Computed values

Li2CdSnS4 (Pmn21, No. 31)
functional: QSGW with the vertex
Eg (QSGW with vertex corrections): 3.84 eV
vertex-corrected QSGW direct band gap: 3.84 eV
expt.: optical gap = 3.26 eV (diffuse-reflectance spectroscopy), band gap = 3.26 eV (powder, diffuse reflectance)

Ba3PdAs2(101) slab (Pnma, No. 62)
functional: r2SCAN+rVV10
WF: 2.17 eV

RbReO4 (I41/a)
functional: r2SCAN+rVV10
ρ: 5.15 g/cm³
energy relative to the most stable decomposition products: -171 meV per atom
cohesion energy: 5.43 eV/atom
expt.: density = 4.99 g/cm³ (H0_4)

HfZr5N4 (C2/m), interstitial C
functional: DFT (r2SCAN)
binding energy of a single interstitial C atom: 2.56 eV
V(host + one C atom) − V(host): 1.7 Å³
M_tot(host cell + one C atom) − M_tot(host cell): 0.00 Bohr magnetons

Sr15CaY8Ta8O48 (I-4)
functional: DFT (r2SCAN)
volume: 14.1 Å3/atom

SrSb2O4(100) slab (C2/m, No. 12)
functional: r2SCAN+rVV10
electron affinity at the semilocal level: 2.11 eV
IE (semilocal DFT): 5.38 eV

orthorhombic cadmium orthostannate
functional: hybrid DFT (HSE06)
magnetic moment: 0.00 μB/atom

MoRhP (Pnma), (210) surface
functional: DFT (r2SCAN)
remark: on (210), next to Mo and P
ΔE‡_diss(N2*, r²SCAN): 2.00 eV
DFT-r2SCAN reaction barrier for N2 dissociation starting from the free molecule and clean surface: 1.13 eV
dissociative chemisorption energy of N2 with fragments on neighbouring sites at the r²SCAN level: -0.53 eV
N2 dissociation TS energy (r2SCAN): 1.130 eV

Ir3B2 (Fdd2, No. 43), dilute Cu dopant
functional: DFT (r2SCAN)
enthalpy of solution of Cu: 0.41 eV
E_sol(Cu) at the solubility limit: 0.45 eV
misfit volume of Cu: -1.7 Å³
solution enthalpy difference (at saturation minus from the element): 0.04 eV

stibnite antimony(III) sulfide(100) slab (Pnma, No. 62)
functional: band alignment in G0W0 (on r2SCAN's bands)
G₀W₀ ionization energy (IE) of the lowest-energy facet: 6.19 eV
electron affinity χ at the G_0W_0 level: 4.27 eV

Y2RhGa8(113) slab (P4/mmm, No. 123)
functional: DFT (r2SCAN)
surface energy per unit area: 1.08 J m-2

Na2NbI6 (R-3, No. 148)
functional: r2SCAN+rVV10
remark: the magnetic order is undecided
magnetic moment: 0.11 μB/atom

CdZn2O3 (Cmc21), (100) surface
functional: DFT (r2SCAN)
surface energy per unit area: 1.07 J m-2

L21 Cu2TiIn(110) slab, slab: large
functional: DFT (r2SCAN)
r2SCAN-calculated hydrogen adsorption energy ΔE_H: -0.76 eV

RbNa3Ag8 (P3m1, No. 156)
functional: DFT (r2SCAN)
E_form: -0.01 eV/atom

Sr2MoO5 (P1, No. 1)
functional: hybrid DFT (HSE06)
magnetic moment: 0.00 μB/atom

GdMnO4 (I41/amd, No. 141)
functional: DFT (r2SCAN)
volume: 13.5 Å3/atom

Ag2CdSiSe4(001) slab (I-42m, No. 121)
functional: r2SCAN+rVV10
surface energy per unit area: 0.36 J m-2

Ga2BiP (I-42d, No. 122)
functional: HSEsol
calculated band-gap energy: 0.61 eV

Tl2CdGeSe4 (I-42m, No. 121)
functional: the study of doping limits (r2SCAN+rVV10, against HSE06's band edges)
n-type pinning energy below the CBM: 0.14 eV
p-type doping limit above the VBM: -0.08 eV

Ti2MoCu (P4/mmm, No. 123)
functional: DFT (r2SCAN)
E_form: -0.13 eV/atom

Li2Co3B2 (Pbam)
functional: DFT (r2SCAN)
bulk modulus B: 155 GPa

ZrSBr (Pmmn, No. 59)
functional: r2SCAN+rVV10
volume: 24.2 Å3/atom

GaAl4Sb5 (Imm2, No. 44)
functional: DD-r2SCANH with spin-orbit coupling
calculated band-gap energy: 1.46 eV
expt.: Al0.8Ga0.2Sb (alloy, F-43m): band gap = 1.49 eV (300 K, cast ingot, p-type 8.6e17 to 2.8e18 cm-3, optical)

Ho5Pt2Te2 (Cmce, No. 64)
functional: hybrid DFT (HSE06)
remark: 4f levels left out
calculated band-gap energy: 0.00 eV

BaAg2Te2 (Pnma, No. 62)
functional: hybrid DFT (HSE06)
calculated minimum vertical gap between the valence and conduction bands: 1.48 eV

ilmenite-type TlSbO3 (R-3)
functional: G0W0 from r2SCAN (with r2SCAN's spin-orbit coupling added)
minimum vertical band gap from one-shot GW with spin-orbit coupling: 4.34 eV
calculated minimum direct gap minus fundamental gap from G0W0 with spin-orbit coupling: 0.27 eV

Ni5Pd (Cmmm, No. 65)
functional: DFT (r2SCAN)
mean E_vac for a set of vacancies: 1.18 eV

CuInSiTe4 (I-4)
functional: HSE06+D3
calculated minimum vertical gap between the valence and conduction bands: 1.75 eV
calculated E_gap with SO coupling: 1.22 eV
ρ: 5.96 g/cm³
energy relative to the most stable decomposition products: 6 meV per atom

Ni6AlGe(110) slab (Fm-3m, No. 225)
functional: DFT (r2SCAN)
WF: 4.31 eV

ZrRhCu (Pnma, No. 62)
functional: DFT (r2SCAN)
E_form: -0.53 eV/atom

Fe8(AsO4)(PO4)7(101) slab (P1, No. 1)
functional: r2SCAN+U
surface energy per unit area: 0.69 J m-2